First-principles data

Crystal, Symmetry, Functional, Remark, Computed band gap [eV], measured
ordered Zr0.75Ti0.25O2, P1, r2SCAN+rVV10, -, 3.68, -
cubic perovskite CaCsF3, -, HSE06, -, 9.24, -
Ag3SrAs2, C2/m, r2SCAN, -, 0.00, -
Mg4ReIn8Sn3As16, I-4m2, HSE06, -, 0.57, -
Ca2LaTaO6, Pc, r2SCAN+rVV10, -, 4.56, -
BiDySe3, R3m, HSE06, 4f levels left out, 1.58, -
InBF4, Pnma, HSE06, -, 5.26, -
W2Hg3O9, P2_1/m, HSE06, -, 3.52, -
BiS2, C2/m, HSE06, -, 1.69, "band gap = 1.1 eV (monoclinic high-pressure phase, powder, UV-Vis-NIR spectroscopy)"
PbZn15Ge16As8P24, P1, r2SCANh, -, 1.06, -
Bi4Te5S, Cm, HSE06, -, 0.91, -
KZn4P3, P4/mmm, HSE06, -, 1.07, -